DFT results

Compound; Space group; Functional; Volume [Å³ per atom]; experiment
Hf2Rh2Ag; P4/mbm; DFT (r2SCAN); 18; -
YNi2In3; P6/mmm; DFT (r2SCAN); 19; -
Ni2Pt3Au; P4/mmm; DFT (r2SCAN); 14; -
Mg8Ag2In; Imm2; DFT (r2SCAN); 21; -
Dy2Te4SO14; P-1; DFT (r2SCAN); 14; volume = 14.26 Å³/atom (100 K, diffraction)
Ag7Zn2Al2; Imm2; DFT (r2SCAN); 17; -
Na4Ni(P2O7)F2; Imma; r2SCAN+U; 13; -
Ag2GeAsSe4; P1; DFT (r2SCAN); 23; -
Ti10VSb5; I422; DFT (r2SCAN); 18; -
barium hexafluorozirconate (BaZrF6); R-3m; DFT (r2SCAN); 16; BaZrF6 (Cmme): volume = 15.02 Å³/atom (293 K, diffraction)
Sc2CoAu; P4/mmm; DFT (r2SCAN); 18; -
FeIr4CuGa2; P4/mmm; DFT (r2SCAN); 13; -
YTi2Pt2; I4/mmm; DFT (r2SCAN); 20; -
NiBi3Te; P21/m; r2SCAN+rVV10; 28; -
BaSrBi2O6; P21; DFT (r2SCAN); 16; -
LaCuSi2; Cmcm; DFT (r2SCAN); 19; -